Computed values

PBE+D3 run on S2Sn (P6_3/mmc, no. 194) finished: total energy with respect to the Fd-3m structure = 280.2 meV per atom
SevenNet-l3i5+D3(BJ) (machine-learned potential) run on HgS (P6_3mc, no. 186) (remark: without LO-TO splitting) finished: maximum zone-center phonon frequency (no LO-TO splitting) = 290 cm^-1; vs measured: HgS (cinnabar, P3121): highest zone-centre phonon 347.6 cm⁻¹ (powder, Raman spectroscopy)
PBE+U run on Gd3Au6Ga2 (Im-3m) finished: E_form = -0.54 eV/atom
LDA run on IMoP (P-6m2, no. 187) (remark: doubtful: it includes the strain energy of another functional's geometry) finished: E_form = 0.03 eV/atom
GGA-PBEsol run on Ga3NiY (Cmmm, no. 65) (remark: doubtful) finished: DOS near EF (about ±0.2 eV) = 0.539 states/eV per atom
GGA-PBEsol run on Cr2Mn4VW (R-3m, no. 166), ε_biax = +2.25% in the (0001) plane finished: volume per atom = 11.8 Å3/atom
GGA-PBEsol run on AlNbO6Pb2 (P4/mmm, no. 123) finished: E_form = -2.22 eV/atom
GGA-PBEsol run on orthorhombic perovskite BaO3Ti, ε_biax = -0.8% in the (001) plane finished: strain energy Es = 1.997 meV per atom, direction-averaged in-plane stress σip (positive for tension) = -2.906 GPa
GGA-PBEsol run on Co5Ir5Ru2 (P3m1, no. 156), ε_biax = -2.25% in the (0001) plane, all other strains zero finished: calculated Eg = 0.00 eV
MACE-MPA-0 (machine-learned potential) run on Al8Mn4Zr (I4/mmm, no. 139) (remark: without LO-TO splitting) finished: maximum zone-center phonon frequency (no LO-TO splitting) = 337 cm^-1
HSE run on Sn3S2Se4 (P3m1) finished: calculated Eg = 1.28 eV
LDA run on HP3-S2Si, lattice parameters set to GeS2 values finished: softest optical mode frequency at q = 0 (negative if unstable) = 109.3 cm^-1, average high-frequency dielectric constant = 5.503, directionally averaged long-wavelength refractive index = 2.346, signed birefringence (nε − nω) = 0.103